| crystal | symmetry | case | measured | method | result |
|---|---|---|---|---|---|
| 2H-TaS2 | P63/mmc | sheet, 3 layers | TaS2 (P63/mmc): work function = 5.6 eV | PBE+D3(BJ) | WF 5.9 eV |
| Al10As12GaIn | Amm2 | - | - | r2SCAN+rVV10 | hole conductivity effective mass (directional harmonic mean) 0.264 m_e |
| alpha-cristobalite SiO2 | P41212 | (001) surface, 5.3 Å film | SiO2 (amorphous): electron affinity = 0.9 eV (300 K, approximate) | PBE+D3 | EA 3.9 eV |
| BiCuOTe | P4/nmm | (100) surface plane, 8.0 Å film | - | PBE+rVV10L | EA 3.7 eV |